Simulation summary

Compound	Symmetry	Theory	Remark	Result	experiment
Rb4Au2AsP	Amm2	r²SCAN+rVV10	-	convex hull distance ΔE_hull 0.0 meV atom⁻¹; cohesive energy (E_coh) 2.76 eV atom⁻¹; D_calc 5.63 g/cc; ΔH_f (incl. SOC) -0.567 eV atom⁻¹	-
Ba8Ag2Au3	Cmmm	r2SCAN	-	free-carrier plasma energy without interband screening 2.16 eV; lowest bulk plasmon energy 2.63 eV; width of the transparency window above the plasmon 0.00 eV; Q_LSP (−ε′/ε″) at 633 nm 1.1; solar absorptance of an opaque sample 44 %; luminous transmittance of a 10 nm thick film 65 %	-
La5Ge4	Pnma	r2SCAN	-	mean La Bader volume 24.9 Å3; mean Ge Bader volume 34.0 Å3	-
Tl2PdSe2	Pbam	r²SCAN+rVV10	-	mean Tl Bader volume 27.5 Å3; mean Pd Bader volume 17.6 Å3; mean Se Bader volume 27.1 Å3	-
TbGa	Cmcm	r2SCAN	-	volume per atom 24.0 Å^3/atom	volume = 24.13 Å³/atom (diffraction)
Ti12NiAl3	P4/mmm	r2SCAN	-	net magnetization 0.00 μ_B/atom	-
Nb4InB2As	P-6m2	r2SCAN	-	electronic density of states at the Fermi level N(E_F) 0.28 per eV per atom	-
IrPdSb4	P21/c	r2SCAN	-	interband contribution to ε_2 at 3 eV 16; interband contribution to ε_2 at 5 eV 8.7	-
K3Si(NO3)F6	P63/mmc	r2SCAN	-	principal EFG component V_zz at the O site 21.8 ×10²¹ V/m²; (V_xx − V_yy)/V_zz at the O site 0.82; magnitude of e²qQ/h at the O site 13.5 MHz; maximum oxygen nuclear quadrupole resonance (NQR) frequency 3.68 MHz; principal EFG component V_zz at the F site 10.6 ×10²¹ V/m²; (V_xx − V_yy)/V_zz at the F site 0.00	-
La2PdPt3As4	P-4m2	r2SCAN	-	closest Pt–As contact distance 2.49 angstrom; closest Pd–As contact distance 2.58 angstrom; closest La–Pd contact distance 3.31 angstrom	-
Na3Dy2AcTe6	C2/m	r²SCAN+rVV10 shifted to the HSE06 gap	4f levels left out	calculated absorption onset relative to the band gap 0.77 eV; photon energy hν at the 10 per micron onset of direct absorption 2.97 eV; direct absorption coefficient at 589 nm 0.00 per μm; ideal solar cell efficiency for a 0.5 μm thick absorber with direct absorption only 6.1 %	-
LaRh3Sb	Imma	r2SCAN	-	magnitude of e²qQ/h at the Sb site 221 MHz; maximum antimony nuclear quadrupole resonance (NQR) frequency 66.3 MHz	-
Ba2As6O11	P1	r2SCAN	-	formation energy -1.79 eV atom⁻¹	-
Ba2CaSb2	P21/c	r²SCAN+rVV10 shifted to the HSE06 gap	-	static refractive index n(0) 2.77; high-frequency dielectric constant 7.67; refractive index at 589 nm 3.56; long-wavelength birefringence 0.056; refractive-index anisotropy at 589 nm 0.076; photon energy hν at the 1 per micron onset of direct absorption 1.94 eV	-
MnTi3S8	R-3m	r²SCAN+rVV10	-	mean Bader effective charge Q_B of Mn 1.33 e; mean Bader effective charge Q_B of Ti 1.86 e; mean Bader effective charge Q_B of S -0.86 e	-
BaGa(PO4)2	C2/m	HSE06	-	calculated band gap in one spin channel 7.06 eV	-